DFT results

Rb2GeCl4Br2 in I4/mmm, neutral Cl vacancy, 36-atom cell; hybrid DFT (HSE06); computed largest energy gap near the Fermi level: 1.912 eV; computed E_gap (HOMO-LUMO): 0.698 eV; cell spin magnetic moment: 1 μ_B; highest spin magnetic moment among all atomic sites: 0.233 μ_B
BiGdO3 in Cm, No. 8; DFT-PBEsol; computed largest energy gap near the Fermi level: 2.656 eV; computed E_gap (HOMO-LUMO): 2.656 eV [expt.: BiGdO3 (fluorite-type cubic, Fm-3m): band gap 2.25 eV (powder, UV-Vis diffuse reflectance)]
AgAlO2 (silver aluminium oxide) in P6_3/mmc, No. 194, Al-site Sb, 1 in 8; hybrid DFT (HSE06); computed largest energy gap near the Fermi level: 1.381 eV; computed E_gap (HOMO-LUMO): 0.000 eV [expt.: undoped AgAlO2 (Pna21): band gap 2.8 eV (powder)]
Ag2In2Se3Te in C2, No. 5, In-site Ga, 1 in 8; PBE0+SOC; computed largest energy gap near the Fermi level: 1.542 eV; computed E_gap (HOMO-LUMO): 1.542 eV
ordered Sc0.625In0.375N in Fmm2, No. 42; hybrid DFT (HSE06); computed largest energy gap near the Fermi level: 2.531 eV; computed E_gap (HOMO-LUMO): 2.531 eV
CaNa2O4Zn2 in C2/m, No. 12, neutral Zn self-interstitial, 27-atom cell; HISS; computed largest energy gap near the Fermi level: 2.750 eV; computed E_gap (HOMO-LUMO): 2.750 eV
vacancy-ordered double perovskite cesium hexabromotellurate(IV) in Fm-3m, No. 225, neutral missing Br atom, 36-atom cell; DFT (LDA) (remark: doubtful); computed largest energy gap near the Fermi level: 1.014 eV [expt.: undoped Cs2TeBr6 (Fm-3m): optical gap 2.68 eV (powder, UV-visible absorption)]
K2CdCl4 in C2/m, Br substituting for Cl (next to 2 Cd), 1 in 16; CAM-B3LYP; computed largest energy gap near the Fermi level: 7.920 eV; computed E_gap (HOMO-LUMO): 7.920 eV
KGeTaS5 in P-1; r²SCAN+rVV10; computed largest energy gap near the Fermi level: 1.208 eV; computed E_gap (HOMO-LUMO): 1.208 eV
AgC4N3 (silver(I) tricyanomethanide) in Ima2, No. 46; rVV10; computed largest energy gap near the Fermi level: 3.284 eV; computed E_gap (HOMO-LUMO): 3.284 eV
MgS (magnesium monosulfide) in P4_2/mnm, No. 136, S-site P, 1 in 16; hybrid DFT (HSE06); computed largest energy gap near the Fermi level: 2.063 eV; computed E_gap (HOMO-LUMO): 1.772 eV; cell spin magnetic moment: 1 μ_B; highest spin magnetic moment among all atomic sites: 0.330 μ_B
Rb2HfF6 in P-3m1; hybrid DFT (HSE06); computed largest energy gap near the Fermi level: 9.398 eV; computed E_gap (HOMO-LUMO): 9.398 eV
CrO6ScSr3 in R-3c, No. 167, O-site Cl, 1 in 24; DSH (remark: not the ground state); computed largest energy gap near the Fermi level: 4.527 eV; computed E_gap (HOMO-LUMO): 1.119 eV; cell spin magnetic moment: 11 μ_B; highest spin magnetic moment among all atomic sites: 2.646 μ_B
InN7Sc6 in R-3, No. 148; B3LYP; computed largest energy gap near the Fermi level: 2.146 eV; computed E_gap (HOMO-LUMO): 2.146 eV
Ge5Si6Sn in Pm, No. 6, Si-site Al (site 4 of 6), 1 in 24; DFT (r2SCAN); computed largest energy gap near the Fermi level: 0.583 eV; computed E_gap (HOMO-LUMO): 0.000 eV
CdSnZn2O4 in Pm, neutral Zn vacancy (site 1 of 2), 32-atom cell; MVS (remark: doubtful: a label or description may not fit the structure that was computed); computed largest energy gap near the Fermi level: 0.760 eV; computed E_gap (HOMO-LUMO): 0.760 eV
Be2SeTe5Zn4 in Cm, No. 8, neutral missing Zn atom (site 3 of 4), 36-atom cell; hybrid DFT (HSE06); computed largest energy gap near the Fermi level: 2.171 eV; computed E_gap (HOMO-LUMO): 0.000 eV
BiMg2O6Y in R3, No. 146, neutral Y on the Mg site (site 1 of 2), 40-atom cell; DFT-PBEsol; computed largest energy gap near the Fermi level: 2.991 eV; computed E_gap (HOMO-LUMO): 0.000 eV
Ag3AuS2 in C2/c, No. 15, neutral Au on the Ag site (6-fold site), 24-atom cell; LAK; computed largest energy gap near the Fermi level: 1.313 eV; computed E_gap (HOMO-LUMO): 1.313 eV
monazite-type CaSO4 in P21/c, neutral O vacancy (site 3 of 4), 24-atom cell; RS-DDH; computed largest energy gap near the Fermi level: 8.716 eV; computed E_gap (HOMO-LUMO): 8.716 eV
Sb2Se5Sn2 in P-3m1, No. 164; hybrid DFT (HSE06); computed largest energy gap near the Fermi level: 0.436 eV; computed E_gap (HOMO-LUMO): 0.436 eV
tetragonal silicon(IV) sulfide in I-42d, No. 122; rSCAN; computed largest energy gap near the Fermi level: 3.535 eV; computed E_gap (HOMO-LUMO): 3.535 eV
AgPS4 in P-1; HISS; computed largest energy gap near the Fermi level: 1.547 eV; computed E_gap (HOMO-LUMO): 1.547 eV
BaPb2F5I in P4/nmm, Al substituting for Pb (4-fold site), 1 in 8; hybrid DFT (HSE06); computed largest energy gap near the Fermi level: 3.380 eV; computed E_gap (HOMO-LUMO): 0.000 eV
YSc4In3N8 in C2/m, neutral N vacancy (next to 2 In and 4 Sc), 32-atom cell; hybrid DFT (HSE06); computed largest energy gap near the Fermi level: 1.277 eV; computed E_gap (HOMO-LUMO): 0.000 eV
ZnTe (zinc telluride) in P6_422, No. 181; hybrid DFT (HSE06); computed largest energy gap near the Fermi level: 1.466 eV; computed E_gap (HOMO-LUMO): 1.466 eV [expt.: ZnTe (F-43m): band gap 2.39 eV (2 K)]
O7TaY3 in Cmcm, No. 63; hybrid DFT (HSE06); computed largest energy gap near the Fermi level: 5.104 eV; computed E_gap (HOMO-LUMO): 5.104 eV
O8SiTi3 in Cm, No. 8, neutral Ti self-interstitial, 36-atom cell; r²SCAN+D3(BJ); computed largest energy gap near the Fermi level: 2.800 eV; computed E_gap (HOMO-LUMO): 0.075 eV
Hf2S3Se5Sn2 in P3m1, No. 156, neutral Se on the Sn site (next to 6 Se), 36-atom cell; CAM-B3LYP (remark: doubtful: the k-mesh, or the interpolation on it, may be too coarse); computed largest energy gap near the Fermi level: 3.497 eV; computed E_gap (HOMO-LUMO): 3.497 eV
Rb5AgAs2 in R-3m; B3PW91; computed largest energy gap near the Fermi level: 1.457 eV; computed E_gap (HOMO-LUMO): 1.457 eV
YGe2TaO8 in I-4m2; DFT-PBEsol; computed largest energy gap near the Fermi level: 3.651 eV; computed E_gap (HOMO-LUMO): 3.651 eV
Al2AsGa2Sb3 in Cm, No. 8, neutral As on the Sb site (site 5 of 6), 48-atom cell; HISS+SOC; computed largest energy gap near the Fermi level: 0.207 eV; computed E_gap (HOMO-LUMO): 0.207 eV